According to DFT (r2SCAN), delafossite CuAlO$_{2}$ (R$\bar{3}$m) (ε_[11$\bar{2}$0] = -0.8%, uniaxial) has a mean atomic volume of 10 Å³ per atom. When unstrained CuAlO2 (R-3m) is measured, the volume is 10.04 Å³/atom (diffraction).
According to SevenNet-0 (machine-learned potential), Cd$_{3}$Se$_{2}$Te (P3m1) (ε$_{biax}$ = +1.5% in the (0001) plane) has a lowest Γ-point phonon frequency excluding acoustic modes (imaginary reported as negative) of 18.42 cm-1.
According to PET-MAD-S 1.6 (machine-learned potential), Ba$_{3}$SeTe$_{2}$ (Immm) has a lowest Γ-point phonon frequency excluding acoustic modes (imaginary reported as negative) of 57.94 cm-1.
According to HSEsol, Mg$_{3}$RhGa$_{2}$ (Immm) (remark: doubtful: it relaxed to a cell whose proportions differ from the given one's by over 8%) has a mean atomic volume of 18 Å³ per atom.